Computed values

| Compound | Space group | System | Theory | Calculated band-gap energy [eV] | measured |
|---|---|---|---|---|---|
| C4H5BrN2O | P-1, #2 | (001) plane strained biaxially by -2% | HSE06+D3 | 5.1 | - |
| CdHgSe2 | P4/mmm, #123 | P = 0.5 GPa | hybrid DFT (HSE06) | 0.0 | - |
| xenon | P63/mmc, #194 | - | HSEsol | 7.3 | Xe (Fm-3m): band gap 9.3 eV (exciton series limit in absorption and reflection) |
| zinc orthovanadate | R-3m, #166 | - | PBEsol+DMFT | 3.2 | Zn3V2O8 (Cmce): band gap 2.96 eV (powder, UV-vis absorption edge with integrating sphere) |
| CdSnO3 | R32 | R3 order with 75% unlike pairs | hybrid DFT (HSE06) | 2.2 | CdSnO3 (Pnma): band gap 3.0 eV (powder) |
| cadmium oxide | Fm-3m, #225 | uniaxial ε_[001] = +2.25%, ε⊥ = 0 | HSE03 | 0.5 | unstrained CdO (Fm-3m): optical gap 2.1 eV (mostly optical gaps, may exceed electronic gap) |
| LaPS | Pnma, #62 | +3% [100] uniaxial strain | hybrid DFT (HSE06) | 0.8 | - |
| zinc aluminum selenide | R-3m, #166 | (0001) plane strained biaxially by +1% | r²SCAN+D3(BJ) | 1.5 | ZnAl2Se4 (I-4): band gap 3.52 eV (at 13 K, by optical spectroscopy, on a single crystal) |